Computed values

Fe5Si (P-62m) | MACE-MPA-0 (machine-learned potential) | mean atomic volume: 11.4 Å^3/atom
orthorhombic Ni₅In₃ (Cmmm) | DFT-r2SCAN | mean atomic volume: 13.9 Å^3/atom
monoclinic strontium pyroniobate (Sr₂Nb₂O₇) (C2/m) | SCAN+rVV10 | mean atomic volume: 17.6 Å^3/atom [measured: Sr2Nb2O7 (Cmc21): volume = 13.58 Å³/atom (diffraction)]
hexagonal Cu₂Ge₃ (P6₃/mmc) | DFT-r2SCAN | mean atomic volume: 16.2 Å^3/atom
monoclinic Li₂HfSSe₂ (C2/m) | WC | mean atomic volume: 20.5 Å^3/atom
tetragonal triiron boride (Fe₃B) (I4̄2m), under biaxial strain of -3.6% in the (100) plane | PET-OMat-S (machine-learned potential) | mean atomic volume: 9.2 Å^3/atom
Lu2FeGaC (P4/mmm) | vdW-DF2 | mean atomic volume: 18.0 Å^3/atom
tetragonal LiAg₂NbSe₄ (P4̄2m) | DFT-HSE06 | mean atomic volume: 30.6 Å^3/atom
La2MnZnAs2Se2 (P-4m2) | DFT-PBEsol (remark: not the ground state) | mean atomic volume: 21.2 Å^3/atom
rhombohedral LaCuS₃ (R3̄c) | DFT (LDA) | mean atomic volume: 18.4 Å^3/atom
hexagonal La₂Pt₈NiPd (P6/mmm) | PET-OMAD-S (machine-learned potential) | mean atomic volume: 17.9 Å^3/atom
tetragonal Re₂IrNi₃Ga₂ (P4̄m2) | SevenNet-l3i5 (machine-learned potential) (remark: doubtful: it relaxed to a cell whose proportions differ from the given one's by over 8%) | mean atomic volume: 13.2 Å^3/atom